With r2SCAN+rVV10, we obtain for the (11-20) surface of Rb3SbTe3Se [R3m] a surface energy σ of 0.26 J m⁻².
Calculations on Cu3 Ir2 Li2 Na1 O12 [Pn-3] with r2SCAN+U yield a theoretical density of 6.74 g/cm^3 and an energy above the convex hull of competing phases of 16 meV per atom.
Calculations on Fe4 In2 Na1 O12 Sb1 [Pmma] with r2SCAN+U yield a shear modulus of 71 GPa and a Young's modulus E of 187 GPa.
Calculations on the indium gallium antimonide InGa3Sb4 [I-43m] with r2SCAN+rVV10 yield an enthalpy of formation of -0.20 eV per atom.
Calculations on intermetallic AlSn2Bi [P3m1] with r2SCAN+rVV10 yield a magnetic moment per atom of 0.00 μB per atom.
With r2SCAN+U, we obtain for the bismuth nickel scandium oxide BiNi2ScO6 [R3] a magnetic moment per atom of 0.00 μB per atom.
As measured, Cr3S4 (C2/m) has a volume of 15.71 Å³/atom (diffraction). Calculations on the chromium sulfide Cr3S4 [I41/amd] with r2SCAN yield an average volume per atom of 17.9 Å^3/atom.
Calculations on PdC [P3] with r2SCAN+rVV10 (remark: the magnetic order is undecided) yield a max. atomic moment of 0.49 μB, a μ_0M_s of 0.21 T, a magnitude of the spin polarization at the Fermi level of 76 % and an E(lowest non-FM order) − E(FM) of 0.0 meV per magnetic atom.